Q: What does SCAN0 give for Cs2CoSeSF [Cm]?
A: The theoretical energy gap is 2.9 eV.

Task: estimate the mTASK result for ZnHfO₃ [#148] (at the lattice parameters of ZnTiO₃).
Answer: theoretical energy gap 5.8 eV

Q: What does HSE06 give for TiNb₃P₄ [#25]?
A: The theoretical energy gap is 0.0 eV.

Task: estimate the HSEsol result for AuPt5 [C2/m] (at 16 GPa).
Answer: theoretical energy gap 0.0 eV

Task: estimate the HSE06 result for SbNi2GaO6 [R3].
Answer: theoretical energy gap 3.2 eV

As measured, TiO2 (phase not stated) has a band gap of 3.2 eV.
Task: estimate the PBEsol+U result for TiO2 [P63/mmc].
Answer: theoretical energy gap 3.7 eV

Task: estimate the r2SCAN result for Mn₁₃Co₂ [#12] (at a pressure of 5 GPa) (remark: doubtful).
Answer: theoretical energy gap 0.0 eV

Task: estimate the evGW0@r2SCAN result for wolframite-type ScTaO₄ [#13].
Answer: theoretical energy gap 6.4 eV

Q: What does HSE06 give for Cs₂TeO₂F₄ [#139]?
A: The theoretical energy gap is 5.3 eV.

Q: What does r2SCAN+SOC give for Sc₃TiO [#221] (remark: not the ground state)?
A: The theoretical energy gap is 0.0 eV.

When MoP (P-6m2) is measured, the band gap is 0 eV (a metal, no gap).
Task: estimate the HSE06 result for MoP [#109].
Answer: theoretical energy gap 0.0 eV

Task: estimate the mTASK result for GaNbO₄ [#1] (ordered P1 structure with 59% unlike-atom pairs).
Answer: theoretical energy gap 3.3 eV

Task: estimate the LC-ωPBE result for C₁₀H₈N₂S₂ [#14] (at a pressure of 1 GPa).
Answer: theoretical energy gap 8.4 eV

Q: What does M11 give for Sc₆WO₁₂ [#148] (at a pressure of 4.5 GPa)?
A: The theoretical energy gap is 10.2 eV.

Q: What does HSE06 give for MnAu₂Al [#47] (at the lattice parameters of MnAu₂Ga)?
A: The theoretical energy gap is 0.0 eV.

Task: estimate the PBEsol result for GdSc₂ZnN [#123] (at a pressure of 10 GPa).
Answer: theoretical energy gap 0.0 eV

Q: What does LC-ωPBE give for HfPtSe₄ [#1]?
A: The theoretical energy gap is 5.2 eV.

Task: estimate the PBEsol result for KCdFBrCl [Pm] (Pm order with 43% unlike pairs).
Answer: theoretical energy gap 3.4 eV

As measured, PtTe2 (layered 1T, P-3m1) has a band gap of 0.5 eV (monolayer, scanning tunneling spectroscopy).
Q: What does r2SCAN give for PtTe2 [P-3m1] (+1% biaxial strain in the (0001) plane)?
A: The theoretical energy gap is 0.0 eV.

Task: estimate the HSE06 result for YbPt₅ [#8] (biaxially strained by -1% in the (001) plane).
Answer: theoretical energy gap 0.0 eV

In experiments on unstrained Zn3As2 (tetragonal), the band gap is 0.93 eV (300 K).
Task: estimate the HSE06 result for Zn₃As₂ [#164] (at the lattice parameters of Zn₃Sb₂).
Answer: theoretical energy gap 0.0 eV

Q: What does PBEsol give for MgTaPtAu [#99]?
A: The theoretical energy gap is 0.0 eV.

Task: estimate the HSE06 result for Tl₂MnSiS₄ [#121].
Answer: theoretical energy gap 1.5 eV

Task: estimate the HSE06 result for orthorhombic perovskite KNbO₃ (at a pressure of 7.5 GPa).
Answer: theoretical energy gap 3.3 eV